formula	symmetry	case	experiment	theory	remark	result
PbSnGa2Sr3	Imm2	-	-	PBEsol	without LO-TO splitting	maximum zone-center phonon frequency (no LO-TO splitting) 248 cm⁻¹
CaSrSb4	P-1	biaxial ε_∥ = +1%, (001) plane	-	optB88-vdW	-	energy relative to the unstrained structure 1.427 meV per atom; average of the two in-plane principal stresses (tension taken as positive) 0.731 GPa
α-Ti	P63/mmc	uniaxial strain ∥ [0001]: +1%	unstrained Ti (P63/mmc): plasma energy = 2.52 eV (Drude fit by eye to infrared optical constants)	r2SCAN	-	D(E) averaged from about 0.2 eV below to about 0.2 eV above E_F 0.943 states/eV per atom; average Fermi velocity 3.063 10⁵ m/s; free-carrier plasma energy averaged over all directions 3.836 eV; ħω_p,ab 3.748 eV; Drude plasma frequency for light polarized along c 4.004 eV; product of resistivity and electron mean free path, averaged over directions 12.25 10⁻¹⁶ Ω m²
WMoSc2Mg2O8	C2/m	P = 15 GPa	-	r2SCAN	not the ground state	atomic volume 11 Å³/atom
ZnAgY	P-6m2	in the YAgAl lattice	-	r2SCAN	-	D(E) averaged from about 0.4 eV below to about 0.4 eV above E_F 0.677 states/eV per atom; free-carrier plasma energy averaged over all directions 5.074 eV; ħω_p,ab 5.175 eV; Drude plasma frequency for light polarized along c 4.866 eV; product of resistivity and electron mean free path, averaged over directions 11.37 10⁻¹⁶ Ω m²; resistivity–mean free path product in the basal plane 11.55 10⁻¹⁶ Ω m²
GaZnY	P63mc	P = 4 GPa	-	PBEsol	-	atomic volume 19 Å³/atom
In2Zn2CdO6	R3m	P = 5 GPa	-	HSE06	-	lattice parameter a 3.414 Å; lattice parameter c 42.61 Å; crystallographic density D_x 6.589 g/cm³; mean NN distance 2.022 Å; distance from oxygen to the closest atom in its first coordination shell 1.921 Å; longest O–neighbour distance in the first coordination sphere 2.163 Å
BaGa2S2Se2	Cccm	-	-	LDA	-	hole effective mass m_h* harmonically averaged over directions 0.614 mₑ
MoW2Ta	Immm	P = 4 GPa	-	HISS	without LO-TO splitting	maximum zone-center phonon frequency (no LO-TO splitting) 275 cm⁻¹
Na2Rb3I5	Immm	-	-	PET-OMat-S (machine-learned potential)	-	G_H 4.76 GPa; Hill-averaged Young's modulus 12.47 GPa; max. Γ phonon freq. (computed cell) 158.7 cm⁻¹; Poisson's ratio (Hill) 0.309; polycrystalline longitudinal sound velocity 2.195 km/s; transverse elastic wave velocity in the polycrystal 1.154 km/s
SnCaO2	Pmmn	-	-	SevenNet-0 (machine-learned potential)	-	G_H 12.60 GPa; Hill-averaged Young's modulus 33.03 GPa; Poisson's ratio (Hill) 0.310; polycrystalline longitudinal sound velocity 3.426 km/s; transverse elastic wave velocity in the polycrystal 1.797 km/s; Θ_D (elastic) 219.4 K
PbCdSe2	R-3m	+2% uniaxial strain along [0001], other dimensions held	-	GW (G0W0 from r2SCAN)	-	calculated energy band gap 1.0 eV
Zn3Ba2	R-3m	-	-	LDA	-	D(E) averaged from about 0.2 eV below to about 0.2 eV above E_F 1.048 states/eV per atom
Pt2Cu3Al3	P-62m	-	-	SevenNet-l3i5 (machine-learned potential)	-	E_f -0.6 eV per atom
Ge2ZnS2Te	P3m1	-	-	PBEsol	-	E_f -0.3 eV per atom
WRh3	P63/mmc	-	-	HSE06	without LO-TO splitting	maximum zone-center phonon frequency (no LO-TO splitting) 252 cm⁻¹
Rb2TeO4	I4/mmm	-	-	HSE06	-	atomic volume 16 Å³/atom
Pt2ZrS2Te4	P3m1	biaxial ε_∥ = +1.5%, (0001) plane	-	rVV10	-	D(E) averaged from about 0.2 eV below to about 0.2 eV above E_F 0.495 states/eV per atom; energy relative to the unstrained structure 4.000 meV per atom; average of the two in-plane principal stresses (tension taken as positive) 1.671 GPa
CuNi4Sc	F-43m	P = 2 GPa	-	r2SCAN	-	lowest q = 0 optical phonon frequency ν_opt (minus sign if imaginary) 124.5 cm⁻¹
AgGe2SiP4	Fmm2	-	-	r2SCAN	-	E_f 0.0 eV per atom
Al4NiCuIr2	C222	-	-	PET-OMat-S (machine-learned potential)	-	G_H 93.81 GPa; Hill-averaged Young's modulus 239.4 GPa; Poisson's ratio (Hill) 0.276; polycrystalline longitudinal sound velocity 5.653 km/s; transverse elastic wave velocity in the polycrystal 3.143 km/s; Θ_D (elastic) 438.4 K
Fr2Na3I2Br3	C2/m	-	-	PBEsol	-	G_H 6.54 GPa; Hill-averaged Young's modulus 17.00 GPa; Poisson's ratio (Hill) 0.299; polycrystalline longitudinal sound velocity 2.281 km/s; transverse elastic wave velocity in the polycrystal 1.220 km/s
Bi2HgCdAs2	Pm	-	-	MACE-MPA-0 (machine-learned potential)	-	atomic volume 29 Å³/atom
Li3SO4F	P-43m	-	-	HSE06	-	max. Γ phonon freq. (computed cell) 1165 cm⁻¹